Calculated properties

BaSrZrNbO6 (space group F-43m), neutral Zr-on-Sr antisite, 40-atom cell / DFT-PBE / N(E) within ~0.4 eV of EF 0.340 states/eV per atom
Si3N4, (0001) surface slab, ~7 Å thick, outermost N replaced by P / DFT (LDA) / ionization energy 6.05 eV
ordered Ta0.5Nb0.5N (space group #25), Sb(Ta) defect, biaxial ε∥ = -1% in (010) ∥ {11-20}_hex of the parent lattice, 25% Sb-doped / DFT-PBEsol / N(E) within ~0.4 eV of EF 0.127 states/eV per atom
TiSnSe4 (space group #10) / PBE+D3(BJ) / lattice parameter a 5.823 Å / length of lattice vector b 3.641 Å / unit cell dimension c 6.606 Å / mass density 5.719 g/cm3 / mean nearest-neighbor separation 2.596 Å / conventional unit cell angle β 90.28 °
KO3Cl phase II (space group R3m), Ba substituting for K, 1 in 7 / DFT-PBEsol (remark: doubtful: the moment doesn't fit the electron count, so bands are partly filled on this k-mesh) / net spin magnetic moment per cell 0.560 Bohr magnetons / largest single-site spin moment (m_max) 0.041 Bohr magnetons
CdZn2S2Se (space group Cm), P substituting for S (site 4 of 4), 25% P / DFT-PBE / lattice parameter a 15.21 Å / length of lattice vector b 3.918 Å / unit cell dimension c 9.723 Å / mean dopant-site bond length (CN = 4) 2.444 Å / ΔV/V (per-atom volumes) -0.063 %
NbSiC2 (space group #186), C(Si)^{×} defect, 32-atom cell, μi = μi(pure element) / PET-MAD-S 1.6 (machine-learned potential) / formation energy 4.86 eV
Co3NiCu2 (space group #12) / DFT (LDA) / E_f 0.13 eV per atom
Mg4Sb2O (space group #139) / HSEsol / theoretical electronic band gap 0.68 eV
WSiC2 (space group #156), Sc(W) defect (site 1 of 3), dopant: Sc, 16.7% / DFT-PBE / N(E) within ~0.4 eV of EF 0.382 states/eV per atom
ordered Si0.5Ge0.5 (space group #1), Li(i)^{×} defect, Ge-rich limit, 32-atom supercell / DFT (r2SCAN) (remark: doubtful: it includes the strain energy of another functional's geometry) / formation energy 0.44 eV
ordered Ge0.5Si0.5O2(110) surface (space group #109), 8.6 Å thick / DFT-PBE / ionization energy 8.35 eV
Nb6BC3 (space group #38) / PET-OMAD-S (machine-learned potential) / transverse wave speed cT in a polycrystalline solid 4.086 km s⁻¹ / Debye characteristic temperature from elastic data 593.0 K
ThGeSe (space group I4/mmm), Bi substituting for Ge, 1 in 10 / AM05 / N(E) within ~0.4 eV of EF 0.249 states/eV per atom
ordered ZrSi0.5Ge0.5 (space group #47) / DFT-PBE / cell volume per atom 18.9 A^3/atom
TiSi, (001) surface slab, ~10 Å thick, outermost Si replaced by Cu / DFT-PBEsol / electron work function 3.95 eV
skippenite (Bi2Se2Te) (space group #166), atomically thin sheet, 1 ML / r2SCAN+rVV10 / electron affinity 4.67 eV
CoSi2 (space group #139), at a (001) biaxial strain of -1.2% / DFT-PBEsol / N(E) within ~0.4 eV of EF 0.356 states/eV per atom
HgMnO3 (space group Pm-3m), Ag substituting for Hg, 25% Ag / HSE03 / net spin magnetic moment per cell 13 Bohr magnetons / largest single-site spin moment (m_max) 2.509 Bohr magnetons
LiMg3Ag4 (space group Im-3m), neutral Mg vacancy, 32-atom cell, from the pure elements / PET-MAD-S 1.6 (machine-learned potential) / formation energy 1.57 eV
HfTa3C4 (space group #221), N(C) defect (next to 2 Hf and 4 Ta), 1-in-16 replacement / PET-MAD-S 1.6 (machine-learned potential) / substitution energy -1.28 eV
AlBN2(11-20) surface (space group #160), 7.2 Å thick / HSE03 / electron affinity 2.74 eV
TaNbAsP (space group Cm), Si substituting for P (next to 2 Nb and 4 Ta), 16.7% Si / r2SCAN+rVV10 / theoretical occupied-unoccupied gap 0.000 eV
schiavinatoite (BNbO4) / DFT-PBE / cell volume per atom 9.0 A^3/atom; vs experiment: volume 8.81 Å³/atom (diffraction)
ordered In0.2Ga0.4Al0.4As (space group #160) / MACE-MPA-0 (machine-learned potential) / bulk modulus K 66 GPa
ordered W0.5Mo0.5Se0.5Te1.5 (space group #6), atomically thin sheet, N = 3 layers / rev-vdW-DF2 / mean nearest-neighbor separation 2.640 Å / thickness t measured between outermost atomic centres 17.67 Å / average interlayer distance d 6.980 Å
Ag2Ni3Sn2(001) surface (space group #12), 10.2 Å thick / DFT (r2SCAN) / electron work function 4.27 eV
WC (space group P63/mmc), (10-10) surface, 12.6 Å film / DFT-PBE / surface energy γ 2.48 J/m2; vs experiment: WC (P-6m2): mean surface energy 2.8 J/m²
Sc3In2GaN6 (space group #12) / MACE-MPA-0+D3(BJ) (machine-learned potential) / bulk modulus K 197 GPa
Ca4Si6BC (space group #146) / DFT-PBE / theoretical electronic band gap 0.00 eV
ordered PbS0.8Se0.2 (space group #12), Se(S)^{×} defect (site 2 of 2), 30-atom cell, μi = μi(pure element) / DFT-PBE (remark: doubtful: it includes the strain energy of another functional's geometry) / formation energy 0.10 eV
C15 HfV2 (space group #227), W(Hf) defect, dopant: W, 12.5% / DFT-PBEsol / N(E) within ~0.4 eV of EF 1.728 states/eV per atom